According to GGA-PBE, Ga2 Mn1 Pt4 Re1 in R-3m, No. 166 (at 1.5 GPa) (remark: doubtful: the cell may not be fully relaxed) has a largest spin moment on one atom of 3.577 μB. According to r²SCAN, Fe6InO8 in Fm-3m has a largest spin moment on one atom of 3.580 μB. According to DFT-LDA, F2 Ni1 in P4_2/mnm, No. 136 (lattice fixed to that of MnF2) has a largest spin moment on one atom of 1.561 μB. In the lab, unstrained F2 Ni1 (rutile, P42/mnm) shows an ordered moment of 2 μB (for Ni). At the GGA-PBEsol level, Br6 K3 Mo1 in Fm-3m, No. 225 shows a largest spin moment on one atom of 2.293 μB. At the GGA-PBE level, Nd2Ir2O7 in Fd-3m (+1.5% biaxial strain in the (001) plane) shows a largest spin moment on one atom of 2.822 μB, an energy relative to the unstrained cell of 4.455 meV/atom and a mean in-plane stress, positive in tension of 3.781 GPa. In experiments on unstrained Nd2Ir2O7 (pyrochlore, Fd-3m), the ordered moment is 2.4 μB (powder, for Nd, neutron scattering). At the GGA-PBE level, Co2 Hg3 Tl1 in Fd-3m, No. 227 shows a largest spin moment on one atom of 1.400 μB. According to GGA-PBEsol, Eu2 O6 Ti1 Zr1 in P4/mmm, No. 123 has a largest spin moment on one atom of 6.559 μB. At the PBEsol+D3(BJ) level, Ce1 La1 O3 in P3m1, No. 156 ((0001) in-plane biaxial strain of +1.6%) shows a largest spin moment on one atom of 0.788 μB. According to r²SCAN, Mn1 O6 Sr2 Te1 in I4/m, No. 87 (remark: not the ground state) has a largest spin moment on one atom of 4.053 μB. At the GGA-PBEsol level, Hf1 Nb1 O8 V1 Zr1 in I-4, No. 82 (at 1.5 GPa) shows a largest spin moment on one atom of 1.325 μB. According to PBE+U, Ag1 F6 K1 V1 in F-43m, No. 216 has a largest spin moment on one atom of 1.145 μB. According to PBE+U, Li4 O6 Sb1 V1 in C2/c, No. 15 has a largest spin moment on one atom of 1.880 μB.